Calculated properties

BLYP predicts that the (0 0 1) facet of scheelite-type ZrGeO4 (5.3 Å thick film) (remark: doubtful: it includes the strain energy of another functional's geometry) has a surface energy of 0.5 J/m².

PBEsol predicts that Si substituting for P (site 2 of 2) in Ga8P7As in F-43m (7.14% Si) (remark: doubtful) has a net spin moment of the cell of 0.002 μB and a largest spin moment on one atom of 0.000 μB.

PBE gives a neutral vacant tantalum site in orthorhombic intermetallic TaW in #65 (W-rich case, periodic cell with 32 atoms) a formation energy of 3.5 eV.

PBE gives rhombohedral Sc2OSeTe in #160 a computed band gap of 0.0 eV.

PBE predicts that the (10-10) facet of trigonal chromium iron telluride (CrFeTe2) in #164 (13.9 Å thick film) has a work function of 4.4 eV.

PBEsol predicts that the (11-20) surface of TaRu in R-3m (5.8 Å film) has a density of states within about 0.2 eV of the Fermi level of 1.214 states/eV per atom.

PBEsol predicts that a neutral gallium-on-selenium antisite (3-fold site) in cubic gallium tantalum selenide (GaTa4Se8) in #216 (26 atoms per supercell, pure elements as reference) has a formation energy of 2.9 eV.

ADP (force field) predicts that the (1 1 1) facet of cubic intermetallic Ta3Cu in #221 (9.3 Å thick film) has a surface energy of 2.1 J/m².

HSE06@PBE predicts that a two-dimensional crystal of trigonal ordered Ga0.5Al0.5Te in #156 (number of layers: 1) has a computed smallest direct gap of 2.939 eV.

PBEsol predicts that a neutral Al interstitial in In5AlN6 in P3m1 (36-atom cell) has a computed widest gap near the Fermi level of 0.319 eV and a computed gap between filled and empty levels of 0.000 eV.

PET-MAD-S 1.6 (machine-learned potential) gives orthorhombic intermetallic Ti3Ag in #44 a volume of 17 Å³ per atom. In the lab, Ti3Ag (P4/mmm) shows a volume of 17.31 Å³/atom (diffraction).

HSE06@PBE gives hexagonal Al2CO in #187 a computed band gap of 3.1 eV.

WC predicts that the (1 1 0) facet of B2 CoFe in #221 (8.0 Å thick film) has a magnetic moment of 2.3 μB per atom.

PET-OMAD-S (machine-learned potential) gives trigonal tantalum tungsten carbide (TaWC) in #156 a formation energy of -0.4 eV per atom.

MACE-MPA-0 (machine-learned potential) gives the (1 0 0) facet of low-temperature Ni3Sn2 (14.1 Å thick film) a surface energy of 1.3 J/m².

PBE gives a neutral vacant boron site (next to 5 B and 1 P) in rhombohedral B6P in #166 (28 atoms/cell) a mean outward shift of the defect site's first shell of neighbours of 0.024 Å and a largest shift of a host atom of 0.106 Å.

PBE0@PBE predicts that the (100) surface of ZnO in P42/mnm (8.3 Å film) has a computed smallest direct gap of 3.694 eV. Measurements on bulk ZnO (wurtzite, P63mc) find a band gap of 3.37 eV.

r2SCAN+rVV10 predicts that the (1 1 0) facet of tetragonal yttrium scandium indium nitride (YScInN3) in #107 (4.7 Å thick film) has an electron affinity of 2.7 eV.

LDA predicts that the (1 1 0) facet of cubic Na3Bi (13.4 Å thick film) (remark: doubtful: it includes the strain energy of another functional's geometry) has a surface energy of 0.5 J/m².

optB86b-vdW+U predicts that a vanadium-on-tungsten substitution in hexagonal WSeTe in #186 (doped at 1 in 8, biaxially strained by -1.5% in the (0001) plane) (remark: doubtful: the moment doesn't fit the electron count, so bands are partly filled on this k-mesh) has a net spin moment of the cell of 0.878 μB and a largest spin moment on one atom of 1.105 μB.

PBE gives rhombohedral Li2BiAsO6 in #146 an electron effective mass of 0.49 electron masses.

r2SCAN predicts that monoclinic ordered W0.75Mo0.25Si2 in #10 has a density of states within about 0.4 eV of the Fermi level of 0.093 states/eV per atom.

rSCAN predicts that the (0 0 1) facet of tetragonal vanadium chromium oxide (VCr2O6) in #136 (12.8 Å thick film) has a work function of 4.7 eV.

LDA+U gives a sheet of pyrochroite H2MnO2 in P-3m1 (2 layers) (remark: not the ground state) a largest spin moment on one atom of 4.642 μB.

HSE06 gives the (0 1 0) facet of monoclinic lithium cobalt titanium oxide (Li2CoTiO4) in #12 (5.9 Å thick film) a computed band gap of 3.7 eV.

SevenNet-l3i5 (machine-learned potential) predicts that a chlorine-on-oxygen substitution in 2H-AgAlO2 (site fraction 1/16) has a substitution energy of 3.0 eV.

PBE predicts that a sheet of Y3BiO4Cl4 (remark: doubtful) has an electron affinity of 2.8 eV.

RPBE gives a sheet of HfZrTiSe6 in R3 (1 layer) (remark: doubtful: it includes the strain energy of another functional's geometry) a formation energy of -1.2 eV per atom.

r2SCAN predicts that monoclinic hafnium tantalum niobium carbide (Hf2Ta3NbC6) in #10 has a density of states within about 0.4 eV of the Fermi level of 0.282 states/eV per atom.

PBEsol gives the (1 1 0) facet of tetragonal ordered PbS0.5Se0.5 in #123 (9.0 Å thick film) a surface energy of 0.3 J/m².

MACE-MPA-0 (machine-learned potential) gives monoclinic In2Al8P5Sb2As3 in #8 a bulk modulus of 74 GPa.

HSE06 predicts that the (1 1 0) facet of cubic AlAs (4.1 Å thick film) has a computed smallest direct gap of 2.903 eV. In experiments on bulk AlAs (F-43m), the smallest direct gap is 2.9 eV (300 K).